When MgMnSc$_2$ (No. 123) is calculated with MACE-MPA-0 (machine-learned potential), the elastic constant C44 is 41.87 GPa, the Poisson's ratio (Hill average) is 0.225, the longitudinal speed of sound in a polycrystal is 4.553 km/s, the transverse speed of sound in a polycrystal is 2.713 km/s and the elastic Debye temperature is 327.5 K. When Ta8Ru (I4/mmm) is calculated with MACE-MPA-0 (machine-learned potential), the elastic constant C44 is 60.01 GPa, the Poisson's ratio (Hill average) is 0.373, the longitudinal speed of sound in a polycrystal is 4.467 km/s, the transverse speed of sound in a polycrystal is 2.011 km/s and the elastic Debye temperature is 259.1 K. We ran PET-OMAD-S+D3(BJ) (machine-learned potential) on Au$_3$KNa$_2$P$_2$ (No. 166) and found that its elastic constant C44 is 18.61 GPa, its highest zone-centre vibration of the computed cell is 373.7 cm⁻¹, its Poisson's ratio (Hill average) is 0.322, its longitudinal speed of sound in a polycrystal is 3.040 km/s, its transverse speed of sound in a polycrystal is 1.559 km/s and its elastic Debye temperature is 187.9 K. When ordered Cs$_{0.5}$K$_{0.5}$CdSb (No. 164) is calculated with GGA-PBEsol, the elastic constant C44 is 10.78 GPa, the Poisson's ratio (Hill average) is 0.230, the longitudinal speed of sound in a polycrystal is 2.992 km/s, the transverse speed of sound in a polycrystal is 1.772 km/s and the elastic Debye temperature is 176.5 K. When Cu$_2$TaZn$_3$ (No. 123) is calculated with PET-MAD-S 1.6 (machine-learned potential), the elastic constant C44 is 108.5 GPa, the Poisson's ratio (Hill average) is 0.336, the longitudinal speed of sound in a polycrystal is 4.387 km/s, the transverse speed of sound in a polycrystal is 2.182 km/s and the elastic Debye temperature is 306.0 K. We ran GGA-PBEsol on Cl$_4$Cs$_2$I$_2$Ta (No. 139) and found that its elastic constant C44 is 7.30 GPa, its Poisson's ratio (Hill average) is 0.259, its longitudinal speed of sound in a polycrystal is 2.054 km/s, its transverse speed of sound in a polycrystal is 1.171 km/s and its elastic Debye temperature is 119.7 K. We ran SevenNet-l3i5+D3(BJ) (machine-learned potential) on Br$_2$Sr$_2$Te (No. 166) and found that its elastic constant C44 is 8.59 GPa and its Poisson's ratio (Hill average) is 0.288. We ran PET-OMat-S (machine-learned potential) on BaHInSn (No. 156) and found that its elastic constant C44 is 24.77 GPa and its Poisson's ratio (Hill average) is 0.209. When AuO$_2$Y (No. 166) is calculated with MACE-MPA-0 (machine-learned potential), the elastic constant C44 is 17.51 GPa and the Poisson's ratio (Hill average) is 0.369. When AlSb$_4$SnZr$_{10}$ (No. 97) is calculated with PET-MAD-S 1.6 (machine-learned potential), the elastic constant C44 is 42.79 GPa and the Poisson's ratio (Hill average) is 0.285. When ordered Zn$_{0.2}$Cd$_{0.8}$Se$_{0.8}$S$_{0.2}$ (No. 82) is calculated with PET-MAD-S 1.6 (machine-learned potential), the elastic constant C44 is 25.97 GPa, the highest zone-centre vibration of the computed cell is 267.3 cm⁻¹, the energy of mixing from ZnCd4Se5 and ZnCd4S5 in the I-4 structure is 2.031 meV/atom, the Poisson's ratio (Hill average) is 0.349, the longitudinal speed of sound in a polycrystal is 3.789 km/s and the transverse speed of sound in a polycrystal is 1.826 km/s. When ordered HgSe$_{0.2}$Te$_{0.8}$ (No. 82) is calculated with Stillinger-Weber (force field), the elastic constant C44 is 18.39 GPa, the highest zone-centre vibration of the computed cell is 199.7 cm⁻¹, the Poisson's ratio (Hill average) is 0.346, the longitudinal speed of sound in a polycrystal is 2.808 km/s, the transverse speed of sound in a polycrystal is 1.363 km/s and the elastic Debye temperature is 142.9 K. When MgRb$_2$SnTe$_4$ (No. 121) is calculated with SevenNet-l3i5 (machine-learned potential), the elastic constant C44 is 3.05 GPa, the highest zone-centre vibration of the computed cell is 208.9 cm⁻¹, the Poisson's ratio (Hill average) is 0.350, the longitudinal speed of sound in a polycrystal is 2.244 km/s, the transverse speed of sound in a polycrystal is 1.078 km/s and the elastic Debye temperature is 107.4 K. We ran r2SCAN meta-GGA on Cs$_2$I$_4$Mg (No. 139) and found that its elastic constant C44 is 2.64 GPa, its Poisson's ratio (Hill average) is 0.318, its longitudinal speed of sound in a polycrystal is 2.245 km/s, its transverse speed of sound in a polycrystal is 1.159 km/s and its elastic Debye temperature is 107.2 K. We ran PET-OMat-S (machine-learned potential) on Zr6MnIn2 (P-62m) and found that its elastic constant C44 is 49.39 GPa, its Poisson's ratio (Hill average) is 0.304, its longitudinal speed of sound in a polycrystal is 4.551 km/s, its transverse speed of sound in a polycrystal is 2.414 km/s and its elastic Debye temperature is 287.9 K. We ran PET-MAD-S 1.6 (machine-learned potential) on AgLaYZn (No. 99) and found that its elastic constant C44 is 24.78 GPa, its Poisson's ratio (Hill average) is 0.328, its longitudinal speed of sound in a polycrystal is 3.509 km/s, its transverse speed of sound in a polycrystal is 1.774 km/s and its elastic Debye temperature is 202.4 K. When Al$_7$Ta$_6$ (No. 166) is calculated with PET-OMat-S (machine-learned potential), the elastic constant C44 is 70.72 GPa, the Poisson's ratio (Hill average) is 0.265, the longitudinal speed of sound in a polycrystal is 5.175 km/s, the transverse speed of sound in a polycrystal is 2.925 km/s and the elastic Debye temperature is 381.9 K. When FeNi$_3$Pt$_3$ (No. 160) is calculated with EAM (force field), the elastic constant C44 is 53.32 GPa, the Poisson's ratio (Hill average) is 0.363, the longitudinal speed of sound in a polycrystal is 4.101 km/s, the transverse speed of sound in a polycrystal is 1.904 km/s and the elastic Debye temperature is 274.2 K. When SrMgPd4Sn2 (R-3m) is calculated with MACE-MPA-0 (machine-learned potential), the elastic constant C44 is 23.77 GPa, the Poisson's ratio (Hill average) is 0.307, the longitudinal speed of sound in a polycrystal is 3.427 km/s, the transverse speed of sound in a polycrystal is 1.809 km/s and the elastic Debye temperature is 219.8 K. When Po2Bi2S (R-3m) is calculated with PET-MAD-S 1.6+D3(BJ) (machine-learned potential), the elastic constant C44 is 26.89 GPa and the Poisson's ratio (Hill average) is 0.283. We ran MACE-MPA-0 (machine-learned potential) on BaLaPd2Ga2 (P-3m1) and found that its elastic constant C44 is 21.05 GPa, its Poisson's ratio (Hill average) is 0.358, its longitudinal speed of sound in a polycrystal is 3.347 km/s, its transverse speed of sound in a polycrystal is 1.575 km/s and its elastic Debye temperature is 179.4 K. We ran PET-MAD-S 1.6 (machine-learned potential) on ScZr4N5 (I4/m) and found that its elastic constant C44 is 115.3 GPa, its Poisson's ratio (Hill average) is 0.229, its longitudinal speed of sound in a polycrystal is 7.830 km/s, its transverse speed of sound in a polycrystal is 4.644 km/s and its elastic Debye temperature is 669.5 K. As measured, RbBr (B1, Fm-3m) has a transverse speed of sound of 1.37 km/s (polycrystal). As measured, RbBr (Fm-3m) has a Poisson's ratio of 0.267 (298.15 K) and a longitudinal speed of sound of 2.59 km/s (at 298 K). As measured, RbBr (phase not stated) has a Debye temperature of 130 K (100 to 300 K, calorimetric, chosen to fit specific heat at 100-300 K). We ran GGA-PBEsol on RbBr (R3m) and found that its elastic constant C44 is 8.98 GPa, its Poisson's ratio (Hill average) is 0.298, its longitudinal speed of sound in a polycrystal is 2.542 km/s, its transverse speed of sound in a polycrystal is 1.365 km/s and its elastic Debye temperature is 132.6 K. When Ir$_2$MgTi$_2$ (No. 127) is calculated with MACE-MPA-0 (machine-learned potential), the elastic constant C44 is 47.88 GPa, the Poisson's ratio (Hill average) is 0.366, the longitudinal speed of sound in a polycrystal is 4.379 km/s, the transverse speed of sound in a polycrystal is 2.010 km/s and the elastic Debye temperature is 265.9 K. When Pd$_3$Pt$_4$Ru (No. 139) is calculated with MACE-MPA-0 (machine-learned potential), the elastic constant C44 is 101.5 GPa, the Poisson's ratio (Hill average) is 0.343, the longitudinal speed of sound in a polycrystal is 4.448 km/s, the transverse speed of sound in a polycrystal is 2.174 km/s and the elastic Debye temperature is 293.3 K. We ran MACE-MPA-0 (machine-learned potential) on Al$_3$Nb$_2$Ru (No. 194) and found that its elastic constant C44 is 74.89 GPa, its Poisson's ratio (Hill average) is 0.287, its longitudinal speed of sound in a polycrystal is 6.075 km/s, its transverse speed of sound in a polycrystal is 3.321 km/s and its elastic Debye temperature is 438.8 K. We ran SevenNet-0 (machine-learned potential) on AgBa$_2$CuO$_4$ (No. 123) and found that its elastic constant C44 is 33.30 GPa, its highest zone-centre vibration of the computed cell is 408.9 cm⁻¹, its Poisson's ratio (Hill average) is 0.384, its longitudinal speed of sound in a polycrystal is 4.010 km/s, its transverse speed of sound in a polycrystal is 1.742 km/s and its elastic Debye temperature is 229.2 K. We ran PET-OMAD-S (machine-learned potential) on PbSr$_3$Te$_4$ (No. 123) and found that its elastic constant C44 is 11.62 GPa, its Poisson's ratio (Hill average) is 0.254, its longitudinal speed of sound in a polycrystal is 3.248 km/s, its transverse speed of sound in a polycrystal is 1.865 km/s and its elastic Debye temperature is 187.7 K. When ordered Hg$_{0.4}$Zn$_{0.6}$S$_{0.8}$Se$_{0.2}$ (No. 119) is calculated with PET-OMat-S (machine-learned potential), the elastic constant C44 is 34.90 GPa, the Poisson's ratio (Hill average) is 0.311, the longitudinal speed of sound in a polycrystal is 3.999 km/s, the transverse speed of sound in a polycrystal is 2.096 km/s and the elastic Debye temperature is 244.0 K. When ordered Mg$_{0.5}$Zn$_{2.5}$Hf$_2$ (No. 123) is calculated with PET-MAD-S 1.6 (machine-learned potential) (remark: doubtful: it relaxed to a cell whose proportions differ from the given one's by over 8%), the elastic constant C44 is 64.44 GPa, the Poisson's ratio (Hill average) is 0.356, the longitudinal speed of sound in a polycrystal is 3.715 km/s, the transverse speed of sound in a polycrystal is 1.754 km/s and the elastic Debye temperature is 226.1 K. We ran SevenNet-0 (machine-learned potential) on AuCoS$_2$ (No. 166) and found that its elastic constant C44 is 10.97 GPa, its Poisson's ratio (Hill average) is 0.409, its longitudinal speed of sound in a polycrystal is 4.123 km/s, its transverse speed of sound in a polycrystal is 1.616 km/s and its elastic Debye temperature is 209.4 K. When C$_2$N$_5$Nb$_2$W$_5$ (No. 187) is calculated with MACE-MPA-0 (machine-learned potential), the elastic constant C44 is 114.7 GPa and the Poisson's ratio (Hill average) is 0.321.